DFT results

GGA-PBEsol gives Sn at the Ga position (Sn_Ga) (9-fold site) in cubic Ga12 Gd4 Pd1 [Im3̄m, cubic] (site fraction 1/24) an electronic density of states near the Fermi level (within about 0.4 eV) of 0.417 states/eV per atom and a largest on-site spin moment of 6.955 Bohr magnetons.

HSE predicts that Ba6PdAg5 [C2/m] has an electronic density of states near the Fermi level (within about 0.4 eV) of 0.718 states/eV per atom.

HSE predicts that cubic Ge6 Ir7 Mn4 [Im3̄m, cubic] (remark: not the ground state) has an electronic density of states near the Fermi level (within about 0.4 eV) of 0.257 states/eV per atom, a spin polarization near the Fermi level of 53.69 % and a largest on-site spin moment of 4.439 Bohr magnetons. As measured, it has an ordered moment of 4.11 μB (for Mn, 10 K, neutron powder diffraction).

BEEF-vdW gives P at the O position (P_O) in hexagonal zirconium monoxide (site fraction 1/18) an electronic density of states near the Fermi level (within about 0.4 eV) of 0.111 states/eV per atom.

r2SCAN-L gives a neutral Cr vacancy in Ti2CrRh [P4/mmm] (32-atom cell) an electronic density of states near the Fermi level (within about 0.4 eV) of 0.936 states/eV per atom.

GGA-PBEsol gives Zn at the Pt position (Zn_Pt) (site 1 of 5) in tetragonal Au1 Pt12 Sb3 [P4/mmm, tetragonal] (site fraction 1/24) an electronic density of states near the Fermi level (within about 0.4 eV) of 0.537 states/eV per atom.

optB88-vdW predicts that tetragonal Ba3 Nb2 S7 [I4/mmm, tetragonal] has an electronic density of states near the Fermi level (within about 0.4 eV) of 0.280 states/eV per atom.

r²SCAN predicts that TaCuAl6 [P4/mmm] has an electronic density of states near the Fermi level (within about 0.4 eV) of 0.486 states/eV per atom.

HSE gives F at the N position (F_N) (next to 2 Ta, 3 Ti and 1 Zr) in monoclinic N4 Ta1 Ti2 Zr1 [P2/m, monoclinic] (site fraction 1/16) an electronic density of states near the Fermi level (within about 0.4 eV) of 0.299 states/eV per atom.

GGA-PBEsol gives zinc incorporated on the boron sublattice (next to 3 N) in AsB₅N₄ [Imm2, No. 44] (10% Zn doping) an electronic density of states near the Fermi level (within about 0.4 eV) of 0.023 states/eV per atom.

N12 predicts that CaRhSn2 [P21/m] has an electronic density of states near the Fermi level (within about 0.4 eV) of 0.420 states/eV per atom.

MS-PBEl gives monoclinic Co4 Cr1 Rh4 [Cm, monoclinic] an electronic density of states near the Fermi level (within about 0.4 eV) of 1.116 states/eV per atom, a spin polarization near the Fermi level of -7.73 % and a largest on-site spin moment of 1.930 Bohr magnetons.

GGA-PBEsol gives Mn substituting for Ti in Ti2V3Fe [R-3m] (1 in 8) an electronic density of states near the Fermi level (within about 0.4 eV) of 0.905 states/eV per atom, a spin polarization near the Fermi level of 9.25 % and a largest on-site spin moment of 1.907 Bohr magnetons.

r2SCAN+SOC gives a neutral Al vacancy (V_Al) (site 2 of 2) in rhombohedral Al3 Pd4 Ti1 [R3̄m, rhombohedral] (calculated in a cell of 32 atoms) an electronic density of states near the Fermi level (within about 0.4 eV) of 0.509 states/eV per atom.

r²SCAN gives a substitutional Sb impurity (Sb_Cu) in fcc copper (site fraction 1/27) (remark: doubtful) an electronic density of states near the Fermi level (within about 0.4 eV) of 0.313 states/eV per atom.

SG4 gives Sc at the Ta position (Sc_Ta) (site 2 of 3) in trigonal C6 Nb2 Ta3 V1 [P3m1, trigonal] (site fraction 1/12) (remark: doubtful: the result may owe much to the strain of another method's geometry) an electronic density of states near the Fermi level (within about 0.4 eV) of 0.363 states/eV per atom.